Simulation summary

Compound & Symmetry & Case & lab value & Functional & Remark & Result \\
\hline
Cu3AuLi16 & I4/m & - & - & WC & - & calculated band gap 0.0 eV \\
TlHg & Pm3̄m, No. 221 & (110)-oriented surface, 5.3 Å thick layer & - & SG4 & - & work function 3.8 eV \\
PdIr₃Ca₂Ge₄ & P4̄m2, No. 115 & neutral Pd-on-Ca antisite (Pd_{Ca}), 30-site supercell, all Δμ = 0 relative to the elemental phases & - & DFT (PBEsol) & - & defect formation energy 2.3 eV \\
SnRu & Pm3̄m, No. 221 & (110)-oriented surface, 13.6 Å thick layer & - & r2SCAN meta-GGA & - & calculated band gap 0.0 eV \\
P & - & substitutional Te impurity (Te_{P}) in a sheet, on 1 of 48 sublattice sites & - & PBEsol+D3(BJ) & doubtful: it includes the strain energy of another functional's geometry & substitution energy 1.5 eV \\
Pb₃La₅S & P6₃/mcm, No. 193 & Sb-for-Pb substitution (Sb_{Pb}), on 1 of 12 sublattice sites & - & HSE06 hybrid DFT & - & density of states within about 0.4 eV of the Fermi level 0.529 states/eV per atom \\
RuCr₃V₂Mn₂ & Pmmm, No. 47 & - & - & SevenNet-l3i5 (machine-learned potential) & - & shear modulus (Hill average) 59.80 GPa; Young's modulus (Hill average) 163.2 GPa; highest zone-centre vibration of the computed cell 298.7 cm⁻¹; Poisson's ratio (Hill average) 0.364; longitudinal speed of sound in a polycrystal 5.955 km/s; transverse speed of sound in a polycrystal 2.751 km/s \\
ordered CoGa₀.₈Al₀.₂ & P4/mmm, No. 123 & - & - & PET-OMat-S (machine-learned potential) & - & energy of formation -0.3 eV per atom \\
TiTl₂LiCl₆ & R3̄, No. 148 & - & - & r2SCAN meta-GGA & - & net moment 0.1 μB per atom \\
ordered Cs₀.₄Li₀.₆I & C2/m, No. 12 & Te-for-I substitution (Te_{I}) (3-fold site), 20% Te doping & - & DFT (PBEsol) & - & net spin moment of the cell 1 μB; largest spin moment on one atom 0.435 μB \\
Ga₂MoTa₃C₂ & P3m1, No. 156 & - & - & vdW-DF3-opt1 & doubtful: it includes the strain energy of another functional's geometry & energy of formation -0.5 eV per atom \\
rock-salt ZrN & Fm-3m & Sb substituting for Zr, 1 in 16 & - & DFT-LDA & - & density of states within about 0.4 eV of the Fermi level 0.314 states/eV per atom \\
TiVO4 & Pmc21 & - & - & DFT-LDA & - & largest spin moment on one atom 1.081 μB \\
In2AlSb3 & Imm2 & (010) surface, 20.3 Å film & - & r2SCAN meta-GGA & - & surface energy 0.5 J/m² \\
TaZr₃Y₃N₈ & R3̄m, No. 166 & Hf-for-Zr substitution (Hf_{Zr}), on 1 of 12 sublattice sites & - & optB88-vdW & - & density of states within about 0.4 eV of the Fermi level 0.180 states/eV per atom \\
AlCuTe₂ & Pm, No. 6 & free-standing 2D crystal, number of layers: 3 & - & HSE06+D3 & doubtful & cleavage energy 0.2 J/m² \\
Li2MgCd3Sc2Te8 & C2 & - & - & PET-OMat-S (machine-learned potential) & - & bulk modulus 28 GPa \\
CsBr₃ & Pnma, No. 62 & (010)-oriented surface, 9.8 Å thick layer & - & DFT (PBEsol) & - & electron affinity 3.8 eV \\
InNbO4 & P2/c & - & - & PBEsol+DMFT & - & largest lasting moment of a d shell in the paramagnet 0.033 μB; largest instantaneous moment of a d shell 1.355 μB \\
AlNb₂TaB₈ & P6/mmm, No. 191 & W-for-Ta substitution (W_{Ta}), on 1 of 4 sublattice sites & - & DFT (PBEsol) & - & substitution energy 1.7 eV \\
MnP-type VS & - & - & volume = 14.11 Å³/atom (diffraction) & PET-OMat-S (machine-learned potential) & - & volume 14 Å³ per atom \\
Nb₂FeO₆ & C2/m, No. 12 & (010)-oriented surface, 5.6 Å thick layer & - & r²SCAN+rVV10 & - & largest spin moment on one atom 3.518 μB \\
PbCa₂Br₆ & P3̄1m, No. 162 & - & - & r2SCAN meta-GGA & - & hole mass (harmonic mean over directions) 0.708 m_e \\
Y4CSn2 & I4/mmm & Ga substituting for Sn, 1 in 10 & - & HSE06 hybrid DFT & - & substitution energy 1.1 eV \\